| Formula | Symmetry | Case | Method | Remark | Result | measured |
|---|---|---|---|---|---|---|
| Zr2TiMoSe8 | P2/m | -4.5% uniaxial strain along [010] | LDA | doubtful: the average over energy may be far from the value at the Fermi level itself, and can even change the other way | density of states within about 0.4 eV of the Fermi level 0.476 states/eV per atom | - |
| K2CoTiO4 | Pmm2 | at 12 GPa | PBEsol | - | lattice constant a 2.897 Å; lattice constant b 4.369 Å; lattice constant c 6.811 Å; density 4.795 g/cm³; mean distance to the nearest neighbour 2.032 Å; shortest distance from K to its first shell of neighbours 2.361 Å | - |
| HfO<sub>2</sub> | Pca2<sub>1</sub> | - | PBE | - | calculated smallest direct gap 4.690 eV | HfO2 (phase not stated): smallest direct gap = 5.9 eV |
| β-GaSe | - | +1% biaxial strain in the (0001) plane | GLLB-SC | - | calculated band gap 1.28 eV | unstrained GaSe (P63/mmc): band gap = 2.0 eV |
| AgAuCuSn | P3m1 | - | PBE | - | density of states within about 0.2 eV of the Fermi level 0.391 states/eV per atom; mean Fermi velocity 9.063 10⁵ m/s | - |
| NaBeAs | P6<sub>3</sub>/mmc | - | PBEsol | - | formation energy -0.37 eV per atom | - |
| TaMo | Cmmm | +1.6% biaxial strain in the (001) plane | optB88-vdW | - | density of states within about 0.2 eV of the Fermi level 0.706 states/eV per atom; mean Fermi velocity 6.732 10⁵ m/s; energy relative to the unstrained cell 7.547 meV/atom; mean in-plane stress, positive in tension 4.394 GPa | - |
| NaGaSe<sub>2</sub> | P-6m2 | - | PBE+D3(BJ) | without LO-TO splitting | highest zone-center phonon frequency 290 cm⁻¹ | - |
| CdZnO<sub>2</sub> | P3m1 | +1.5% shear strain between [0001] and [1-100] | PBE0 | doubtful: it includes the strain energy of another functional's geometry | energy relative to the unstrained cell 0.251 meV/atom | - |
| GeSi<sub>2</sub>O<sub>6</sub> | C2 | -4.5% biaxial strain in the (001) plane, other dimensions held | PBEsol | - | calculated smallest direct gap 4.928 eV | - |
| LuIn2Bi2As | P-6m2 | - | PBE+D3(BJ) | - | density of states within about 0.2 eV of the Fermi level 0.064 states/eV per atom | - |
| WMoO<sub>6</sub> | P4/mmm | at 7.5 GPa | r²SCAN | - | calculated band gap 0.21 eV | - |